DFT results

Compound & Symmetry & System & measured & Functional & Mean atomic volume [Å3/atom] \\
\hline
wurtzite BP & P6$_3$mc, hexagonal & - & BP (F-43m): volume 11.68 Å³/atom (diffraction) & PET-OMAD-S (machine-learned potential) & 11.6 \\
trigonal vanadium tungsten nitride (V$_3$W$_4$N$_7$) & P3m1, trigonal & - & - & PET-OMat-S (machine-learned potential) & 9.7 \\
monoclinic Mg$_3$N$_2$O$_8$ & P2$_1$/c, monoclinic & - & - & DFT-PBE & 10.9 \\
trigonal silver mercury iodide (AgHgI$_2$) & P3m1, trigonal & - & - & PBE+SOC & 41.8 \\
γ-InSe & - & ε_[11-20] = -1.6%, uniaxial & - & PBE+D3(BJ) & 29.1 \\
K2InBO4 & F-43m & - & - & MS2 & 16.0 \\
In3PAs2 & P63mc & - & - & DFT-PBEsol & 27.3 \\
Y2In & P63/mmc & - & volume 28.26 Å³/atom (diffraction) & DFT-PBEsol & 27.1 \\
monoclinic Mn$_2$BaSb$_2$O$_7$ & C2, monoclinic & - & - & PBE+U & 17.3 \\
orthorhombic ordered Ge$_{0.5}$Si$_{2.5}$C & Pmm2, orthorhombic & - & - & GFN1-xTB (tight binding) & 16.1 \\
Ti2PdNiSi4 & Pm & at 3 GPa & - & DFT-PBEsol & 13.6 \\
hexagonal scandium yttrium nitride (ScYN$_2$) & P-6m2, hexagonal & P = 5 GPa & - & MACE-MPA-0 (machine-learned potential) & 14.9 \\
tetragonal scandium barium niobium oxide (ScBa$_2$NbO$_6$) & P4/mmm, tetragonal & - & - & DFT-r2SCAN & 14.1 \\
tetragonal ordered PbS$_{0.25}$Se$_{0.75}$ & P4/mmm, tetragonal & ε_[001] = -1.5%, uniaxial & - & DFT-r2SCAN & 28.5 \\
rhombohedral La$_2$TeO$_6$ & R-3, rhombohedral & - & - & LAK & 15.0 \\
rhombohedral barium mercury oxide (BaHgO$_2$) & R-3m, rhombohedral & - & BaHgO2 (P6322): volume 20.59 Å³/atom (diffraction) & DFT-PBE & 25.0 \\
trigonal AgIn intermetallic & P-3m1, trigonal & - & - & AM05 & 20.7 \\
orthorhombic SnTiSrBaO$_6$ & Pmmm, orthorhombic & P = 5 GPa & - & rigid-ion Morse (force field) & 12.7 \\
orthorhombic titanium vanadium silicide (Ti$_3$VSi$_8$) & C222, orthorhombic & - & - & DFT-PBEsol & 13.4 \\
In4Ga3AlN8 & P3m1 & -0.5% biaxial strain in the (11-20) plane & - & MACE-MPA-0 (machine-learned potential) & 13.7 \\
InCu3O2 & Pmma & at 16 GPa & - & MACE-MPA-0 (machine-learned potential) & 12.4 \\
rhombohedral palladium platinum aluminum germanide (Pd$_3$PtAl$_3$Ge) & R3, rhombohedral & - & - & PET-OMAD-S (machine-learned potential) & 14.4 \\
monoclinic HfSnTe2Se2 & C2 & +1.5% axial strain in the [100] direction & - & DFT-PBE & 38.7 \\
tetragonal ordered Cd$_{0.5}$Zn$_{0.5}$Te & P-4m2, tetragonal & (110) plane strained biaxially by -2.4% & - & DFT-PBEsol & 30.3 \\
orthorhombic Mn$_3$AuZn$_2$ intermetallic & Cmmm, orthorhombic & - & - & MACE-MPA-0 (machine-learned potential) & 14.7 \\
B2 AlPd & Pm-3m & +1.6% uniaxial strain along [110] & - & DFT-PBE & 14.7 \\
rhombohedral Ag$_3$Cu$_3$Al$_2$ intermetallic & R-3m, rhombohedral & - & - & DFT-PBEsol & 14.2 \\
Pt & Fm-3m & - & volume 15.08 Å³/atom (diffraction) & DFT-PBEsol & 15.0 \\
rhombohedral ScY intermetallic & R-3m, rhombohedral & - & - & PET-OMat-S (machine-learned potential) & 28.3 \\
monoclinic WSSe & Cm, monoclinic & ε_[010] = +3%, uniaxial & - & GFN1-xTB (tight binding) & 18.2 \\
BaAlSiH & P3m1 & +2% biaxial strain in the (10-10) plane & - & DFT-PBEsol & 21.0 \\
SiO2 & P6322 & +1.2% biaxial strain in the (0001) plane & unstrained SiO2 (P3221): volume 12.58 Å³/atom (298 K, diffraction) & DFT-PBEsol & 16.2 \\